Computed values

| crystal | symmetry | system | lab value | theory | remark | result |
|---|---|---|---|---|---|---|
| C<sub>2</sub>N<sub>2</sub>S<sub>2</sub>Se | Pnma, orthorhombic | biaxial ε<sub>∥</sub> = +2.4%, (001) plane | - | rVV10 | doubtful | CBM effective mass 0.79 mₑ |
| Ti<sub>2</sub>Co | Fd-3m, cubic | - | band gap 0 eV (a metal, no gap) | TM | - | computed energy gap 0.00 eV |
| Bi2SeO6 | Ccce | - | - | DFT-HSE06 | - | strong-absorption onset (α = 10 μm⁻¹) 4.553 eV; reflectance (589 nm) 16.41 %; real refractive index (589 nm) 2.361; imaginary part of the refractive index at 589 nm 0.000; real refractive index (193 nm) 2.429; imaginary part of the refractive index at 193 nm 1.567 |
| GaB<sub>2</sub>As<sub>3</sub> | P6<sub>3</sub>mc, hexagonal | biaxial ε<sub>∥</sub> = +1%, (0001) plane | - | PET-OMat-S (machine-learned potential) | - | average volume per atom 17.1 Å³/atom |
| GaAl<sub>2</sub>N<sub>2</sub>As | P3m1, trigonal | - | - | HSE12s | - | computed energy gap 0.00 eV |
| In<sub>3</sub>Al<sub>4</sub>As<sub>4</sub>P<sub>3</sub> | R3m, rhombohedral | - | - | DFT-PBEsol | - | CBM effective mass 0.08 mₑ |
| C<sub>4</sub>H<sub>8</sub>N<sub>10</sub>O<sub>8</sub> | P-1, triclinic | biaxial ε<sub>∥</sub> = +1.6%, (010) plane | unstrained C4H8N10O8 (P-1): volume 9.79 Å³/atom (296 K, diffraction) | r2SCAN+D3(BJ) | - | average volume per atom 9.6 Å³/atom |
| Fe<sub>2</sub>PtNiSi<sub>4</sub> | Amm2, orthorhombic | - | - | DFT-r2SCAN | - | net magnetic moment μ 0.36 μ_B/atom |
| CoPtNi<sub>3</sub>Al<sub>5</sub> | P4mm, tetragonal | P4mm-type order, 9% pairs of dissimilar atoms | - | MACE-MPA-0 (machine-learned potential) | - | relative energy taking the P4mm atomic ordering with 18% unlike-species pairs as zero 2.020 meV/atom |
| Ta<sub>7</sub>Co<sub>6</sub> | R-3m, rhombohedral | pressure: 3 GPa | - | PET-MAD-S 1.6 (machine-learned potential) | - | average volume per atom 13.9 Å³/atom |
| Rb<sub>2</sub>ScSbS<sub>4</sub> | P2/m, monoclinic | - | - | DFT-PBEsol | - | bulk modulus B 48 GPa |
| C<sub>26</sub>H<sub>10</sub>N<sub>4</sub>O<sub>4</sub> | P-1, triclinic | - | - | HSE06+D3(BJ) | doubtful | CBM effective mass 1.09 mₑ |
| Ta<sub>2</sub>Sn<sub>3</sub>S<sub>3</sub>Se<sub>7</sub> | P3m1, trigonal | - | - | DFT (LDA) | - | computed energy gap 0.00 eV |
| HSF | P2<sub>1</sub>2<sub>1</sub>2<sub>1</sub>, orthorhombic | - | - | HSE06+D3 | - | crystal density 2.144 g/cc; average nearest-neighbour interatomic distance 1.453 Å; a 3.648 Å; unit cell dimension b 6.090 Å; lattice parameter c 7.262 Å; mean first-shell distance ⟨R⟩ for the S site 1.338 Å |
| C6H9BF3NO | P21/c | - | - | SevenNet-l3i5+D3(BJ) (machine-learned potential) | - | bulk modulus B 12 GPa |
| FeGeO<sub>3</sub> | Cmcm, orthorhombic | - | FeGeO3 (C2/c): volume 11.36 Å³/atom (diffraction) | DFT-PBEsol | - | average volume per atom 9.4 Å³/atom |
| CrRhTe | Cmcm, orthorhombic | pressure: 4 GPa | - | rVV10 | - | bulk modulus B 85 GPa |
| cubic double perovskite Ba<sub>2</sub>LuBiO<sub>6</sub> | - | - | - | MACE-MPA-0 (machine-learned potential) | - | E<sub>f</sub> -2.61 eV per atom |
| PuSb | P6<sub>3</sub>/mmc, hexagonal | - | PuSb (Fm-3m): net moment 0.335 μB/atom (by magnetisation measurements) | DFT (LDA) | - | net magnetic moment μ 2.50 μ_B/atom |
| Y<sub>2</sub>ZrCu<sub>6</sub> | P6/mmm, hexagonal | - | - | PET-OMat-S (machine-learned potential) | without LO-TO splitting | highest phonon wavenumber at q = 0 (without LO–TO splitting) 239 cm⁻¹ |
| Mn2Fe5Pt3 | P2/m | - | - | PBEsol+SOC | doubtful | net magnetic moment μ 0.85 μ_B/atom |
| AlSe | - | atomically thin sheet, strained -2% along both in-plane axes | - | rev-vdW-DF2 | - | lowest optical phonon frequency at Γ (imaginary shown as negative) 59.00 cm⁻¹ |
| Pt3Ir2Co5 | P3m1 | +2.25% biaxial strain in the (0001) plane | - | optB88-vdW | - | near-Fermi-level density of states (DOS, window half-width ≈ 0.2 eV) 1.360 states/eV per atom; spin polarization ratio near the Fermi energy -19.00 %; highest spin magnetic moment among all atomic sites 1.815 μ_B |
| B<sub>5</sub>AlN<sub>4</sub>P<sub>2</sub> | R3, rhombohedral | biaxial ε<sub>∥</sub> = -1%, (0001) plane | - | DFT-HSE06 | - | average volume per atom 8.7 Å³/atom |
| Mn2CoIn | F-43m | +1.2% biaxial strain in the (001) plane | - | PBEsol+DMFT | - | largest persistent d-electron local moment in the paramagnet 3.305 μ_B; maximum instantaneous local moment of a d shell 3.518 μ_B |
| Pt<sub>3</sub>AuPd<sub>2</sub>Cu<sub>6</sub> | I4mm, tetragonal | - | - | DFT-r2SCAN | - | a 3.967 Å; lattice parameter c 20.73 Å; crystal density 14.02 g/cc; average nearest-neighbour interatomic distance 2.620 Å; smallest first-neighbour distance of copper 2.609 Å; distance from copper to the furthest atom in its first coordination sphere 2.805 Å |
| NdRu2AsP | I4mm | - | - | PET-OMat-S (machine-learned potential) | - | lowest optical phonon frequency at Γ (imaginary shown as negative) 92.66 cm⁻¹ |
| MgPbSnTe<sub>3</sub> | P3m1, trigonal | - | - | PET-OMat-S (machine-learned potential) | - | average volume per atom 31.7 Å³/atom |
| BaMgCu | P4/nmm, tetragonal | (001)-plane biaxial strain: +2%, cell clamped out of plane | - | DFT-PBEsol | - | computed energy gap 0.00 eV |
| AlB<sub>4</sub>As<sub>5</sub> | Imm2, orthorhombic | - | - | DFT-r2SCAN | - | crystal density 4.807 g/cc; average nearest-neighbour interatomic distance 2.116 Å; a 3.488 Å; unit cell dimension b 17.66 Å; lattice parameter c 4.988 Å; mean first-shell distance ⟨R⟩ for the As site 2.107 Å |
| In7PAs6 | R3m | - | - | DFT-PBEsol | - | E<sub>f</sub> -0.19 eV per atom |
| CdZnGeSe<sub>4</sub> | I-4, tetragonal | biaxial ε<sub>∥</sub> = -4.5%, (001) plane | - | TPSS | - | computed energy gap 1.00 eV |